As measured, KN3 (I4/mcm) has a volume of 16.62 Å³/atom (diffraction).
Q: What does WC give for KN3 (R-3m)?
A: The V/N is 20.7 Å³ per atom.

Q: What does r2SCAN give for Cu2PdZr2 (I4/mmm)?
A: The V/N is 16.5 Å³ per atom.

Q: What does vdW-DF-C09 give for Pb2In7 (P-31m) (remark: doubtful)?
A: The average DOS within approximately ±0.2 eV of the Fermi level is 0.461 states/eV per atom.

Task: estimate the PBEsol result for Hg2Zn2Se3Te (P3m1).
Answer: elastic constant C44 15.62 GPa, VRH Poisson's ratio 0.346, vL (polycrystal) 3.339 km/s, transverse acoustic velocity vT in polycrystalline form 1.620 km/s and Debye temperature derived from elastic moduli 180.9 K

Q: What does BEEF-vdW give for B20 RuGe (P2_13) (under uniaxial strain of +2% in the [111] direction, other dimensions fixed)?
A: The softest optical mode frequency at q = 0 (negative if unstable) is 112.8 cm⁻¹.

Q: What does PBEsol give for fcc Ir (Fm-3m) (-1.6% biaxial strain in the (111) plane)?
A: The bulk resistivity × MFP, basal plane is 3.689 10⁻¹⁶ Ω m², the product of resistivity and electron mean free path along the c direction is 3.505 10⁻¹⁶ Ω m², the total energy per atom referenced to zero strain is 19.84 meV per atom and the average in-plane stress (tensile positive) is -14.78 GPa.

When SnSe (Fm-3m) is measured, the volume is 27.27 Å³/atom (diffraction).
Task: estimate the MS-PBEl result for NaCl-type tin selenide.
Answer: V/N 27.3 Å³ per atom

Task: estimate the HSE06 result for AgCs3Te (P6_3/m) (under uniaxial strain of -1.5% in the [0001] direction, other dimensions fixed).
Answer: calculated electronic band gap 0.00 eV